Calculations on Ir3Al3Si in R-3m with HISS yield an elastic tensor component C33 of 376.6 GPa, an elastic tensor component C44 of 87.17 GPa, a Hill-averaged Poisson ratio of 0.316, a speed of sound (longitudinal, polycrystalline) of 5.627 km s⁻¹, a S-wave velocity of the polycrystalline material of 2.922 km s⁻¹ and a Debye temperature derived from elastic moduli of 400.4 K.

With Stillinger-Weber (force field), we obtain for HgZnCd4Se5Te in Cm a volume per atom of 27.8 Å3/atom.

With BLYP, we obtain for Au2Ba in Cmmm a volume per atom of 31.4 Å3/atom. Experiment gives Au2Ba (P6/mmm) a volume of 27.44 Å³/atom (diffraction).

With GGA-PBEsol, we obtain for Mn2Au3 in I4/mmm a bulk elastic modulus of 146 GPa.

With GGA-PBEsol, we obtain for In2Ba3O6 in I4/mmm (-1.6% biaxial strain parallel to (001)) a calculated E_g of 1.01 eV. As measured, unstrained In2Ba3O6 (tetragonal, I4/mmm) has a band gap of 2.8 eV (powder).

Calculations on TaPtSe4 in P2/m (at 2 GPa) with r2SCAN+D3(BJ) yield an a-axis lattice constant of 5.742 Å, a b-axis length of 3.618 Å, a unit-cell parameter c of 6.234 Å, a theoretical density of 8.871 g/cm^3, a mean nearest-neighbour (NN) spacing of 2.539 Å and a distance from tantalum to the closest atom in its first coordination shell of 2.549 Å.

Calculations on Mn2P2O7 (manganese pyrophosphate) in P21/c with PET-OMat-S (machine-learned potential) yield a volume per atom of 11.9 Å3/atom. In the lab, Mn2P2O7 (C2/m) shows a volume of 11.45 Å³/atom (diffraction).

With r²SCAN, we obtain for SnPtZr6 in Pm-3 a bulk elastic modulus of 119 GPa.

Calculations on Co4IrRu in C2/m with AM05 yield a D(E) averaged from about 0.2 eV below to about 0.2 eV above E_F of 1.498 states/eV per atom, a spin polarisation near the Fermi level of -44.60 % and a maximum local spin moment of 1.848 Bohr magnetons.

Calculations on CdCo in P6/mmm (FM configuration) with PBEsol+SOC yield a magnetization M of 0.64 μ_B/atom.

With evGW@r2SCAN, we obtain for Ag2AlGaS2Te2 in C2 a calculated E_g (direct) of 2.124 eV.

With PET-OMat-S (machine-learned potential), we obtain for YZn2 in Fd-3m a volume per atom of 19.3 Å3/atom.

With r²SCAN, we obtain for Sn2Si5C in I-4 a volume per atom of 19.8 Å3/atom.

With GGA-PBEsol, we obtain for Ir5Ni in Amm2 a volume per atom of 13.6 Å3/atom.

Calculations on AlB2-type chromium diboride with LDA yield a ΔE_f of -0.38 eV/atom. As measured, it has a formation enthalpy of -31 kcal/mol (C32, hexagonal).

Calculations on HfLaSbO6 in P312 (+0.5% biaxial strain parallel to (11-20)) with MS1 yield a median photon energy of the optical transitions of 9.095 eV, an E_strained − E_unstrained of 0.325 meV atom⁻¹ and a mean in-plane stress σ_∥ (positive = tensile) of 0.958 GPa.

With LDA (VWN), we obtain for Nb2Fe3Ni in R-3m (spins up-up-down) a D(E) averaged from about 0.2 eV below to about 0.2 eV above E_F of 1.843 states/eV per atom and a maximum local spin moment of 0.001 Bohr magnetons.

With optB88-vdW, we obtain for Al3Rh6Y2B in P-6m2 a D(E) averaged from about 0.4 eV below to about 0.4 eV above E_F of 0.427 states/eV per atom.

With HSE, we obtain for Ga2IrSr2 in C2/m a volume per atom of 26.0 Å3/atom.

Calculations on Zn4MgS3Te2 in R3m with r²SCAN yield a volume per atom of 23.7 Å3/atom.

Calculations on HgCu2SiSeS2Te in Cm (uniaxial [001] strain of +3%, laterally clamped) with SevenNet-l3i5 (machine-learned potential) yield an E_strained − E_unstrained of 5.366 meV atom⁻¹ and a longitudinal stress in uniaxial tension (+) or compression (−) of 2.503 GPa.

Calculations on Al11Ti5 in P4mm ([110] axis strained uniaxially by +3.6%) with HSEsol yield a D(E) averaged from about 0.4 eV below to about 0.4 eV above E_F of 0.323 states/eV per atom.

Calculations on NiCo3 in R-3m (+1.5% biaxial strain parallel to (0001)) with GGA-PBEsol yield a magnetization M of 1.42 μ_B/atom.

With HSE, we obtain for PdCo3GeSi3 in R3 (at 5 GPa) a D(E) averaged from about 0.2 eV below to about 0.2 eV above E_F of 0.295 states/eV per atom.